First-principles data

r²SCAN+D3(BJ) run on Br1 Dy1 S1 (Pmmn), two-dimensional crystal, 2-layer stack finished: largest spin moment on one atom = 4.933 μB
HSE run on Cr1 W1 (P4/nmm) finished: theoretical band gap = 0.00 eV
r²SCAN run on Bi1 Lu1 O4 (010) surface (C2/c), slab thickness = 16.4 Å finished: ionization potential = 7.42 eV
N12 run on Al2 Cu1 Ni1 Pt2 Ti2 (P4̄m2), substitutional Ag on the Ni site (Ag(Ni)), 1-in-4 replacement finished: density of states within about 0.4 eV of the Fermi level = 0.571 states/eV per atom
r²SCAN run on Sc2 Zn2 Zr3 (R3m), neutral Zn vacancy (V(Zn)) (next to 6 Sc, 3 Zn and 2 Zr), 28-atom simulation cell finished: density of states within about 0.4 eV of the Fermi level = 0.768 states/eV per atom
r²SCAN+rVV10 run on Ag1 In5 Ni2 Pd2 (112̄0) surface (P3m1), slab thickness = 4.4 Å finished: surface energy = 1.18 J/m²
r²SCAN+SOC run on Ag1 In1 Pt1 Sc1 (110) surface (F4̄3m), slab thickness = 7.0 Å (remark: doubtful) finished: density of states within about 0.2 eV of the Fermi level = 0.492 states/eV per atom
GGA-PBEsol run on Al1 Cu2 Ir1 Sc4 (101̄0) surface (R3̄m), slab thickness = 5.3 Å finished: surface energy = 1.69 J/m²
r²SCAN run on Al1 Au3 Mn2 (110) surface (P4mm), slab thickness = 4.8 Å finished: theoretical band gap = 0.00 eV
rev-vdW-DF2 run on Heusler TiCo2Al (Fm-3m) finished: density of states within about 0.4 eV of the Fermi level = 0.597 states/eV per atom, spin polarisation near the Fermi level = 38.24 %, largest spin moment on one atom = 0.570 μB [experimental value: ordered moment 0.35 μB (for Co)]
LDA run on Ag3 Mn1 S4 (I4̄2m) (remark: doubtful: it includes the strain energy of another functional's geometry) finished: formation energy = -0.21 eV per atom
r²SCAN run on Mg1 Sc3 Zn1, thin film exposing the (010) face, ~10 Å slab cut parallel to {001} of the tetragonal parent structure, with Li occupying the outermost Sc sites finished: work function = 3.15 eV
SevenNet-0 (machine-learned potential) run on Hg1 Ni5 (Cmmm) finished: volume = 12.4 Å³ per atom
r²SCAN-L run on Ag1 I5 Na4 (112̄0) surface (R3̄m), slab thickness = 6.7 Å finished: theoretical band gap = 2.68 eV
GGA-PBEsol run on Ag1 Cu2 I4 (I4̄) finished: density of states within about 0.4 eV of the Fermi level = 0.692 states/eV per atom
r²SCAN run on Al6 Nb1 Ti1 (010) surface (C2/m), slab thickness = 9.5 Å finished: mean distance to the nearest neighbour = 2.688 Å, distance between the film's outermost nuclei = 7.722 Å, shortest distance between two atoms = 2.657 Å
GGA-PBEsol run on IrRh2In4 (R-3m) finished: lowest optical phonon at the zone centre (negative if imaginary) = 77.61 cm⁻¹
GGA-PBEsol run on Bi1 Ni1 Se1 (001) surface (P2₁3), slab thickness = 9.2 Å finished: density of states within about 0.2 eV of the Fermi level = 0.513 states/eV per atom
N12 run on Cs2Rb4Au6Sb3As (Pm) finished: energy of mixing from CsRb2Au3Sb2 and CsRb2Au3As2 in the R-3m structure = 2.256 meV/atom
HSE run on Fe5 Si1 (101) surface (P4/mmm), slab thickness = 10.6 Å finished: net magnetic moment = 2.32 μB per atom
HSE run on ZrCu3 (P63/mmc), (0001) surface, 10.4 Å film finished: density of states within about 0.2 eV of the Fermi level = 0.607 states/eV per atom
GGA-PBEsol run on molybdenum monoarsenide (P3m1) finished: density of states within about 0.4 eV of the Fermi level = 0.471 states/eV per atom
HSE run on Ba2 Fe2 O9 Pb1 Sr1 (P3̄m1) finished: net magnetic moment = 0.53 μB per atom
HSE run on Ga2 Ge1 Se1 (110) surface (I4̄2d), slab thickness = 6.1 Å finished: theoretical band gap = 0.69 eV
r²SCAN run on Au1 Zn5 (010) surface (P2₁/m), slab thickness = 4.0 Å finished: density of states within about 0.2 eV of the Fermi level = 0.417 states/eV per atom
rev-vdW-DF2 run on S2 Se3 Te1 W3 (Cm) finished: hole mass (harmonic mean over directions) = 0.876 m_e, energy of mixing from W3S5Te and W3Se5Te in the Cm structure = 5.500 meV/atom
GGA-PBEsol run on Cu4 Ni4 Zn1 (I4/mmm), substitutional Pd on the Cu site (Pd(Cu)), 1-in-12 replacement finished: density of states within about 0.4 eV of the Fermi level = 1.077 states/eV per atom
PBEsol+U run on NpO2 (Fm-3m) finished: net magnetic moment = 1.00 μB per atom
HSE run on Hf1 La1 P2 (R3̄m), neutral Hf antisite on the La site (Hf(La)), 28-atom cell, chemical potentials of the pure elements (remark: doubtful: it includes the strain energy of another functional's geometry) finished: formation energy = 1.95 eV
LDA run on niobium triselenide (P2₁/m) finished: density of states within about 0.4 eV of the Fermi level = 0.344 states/eV per atom
r²SCAN run on Ga4 Pt6 Sr1 (P6̄m2), substitutional Pb on the Ga site (Pb(Ga)) (9-fold site), 1-in-12 replacement finished: lattice constant a = 7.382 Å, lattice constant c = 4.004 Å, mean distance from the doped site to its 9 nearest neighbours = 2.758 Å, change in volume per atom = 2.655 %
HSE run on SrMg2Zn2In2 (R-3m), (11-20) surface, 6.9 Å film (remark: doubtful) finished: work function = 3.77 eV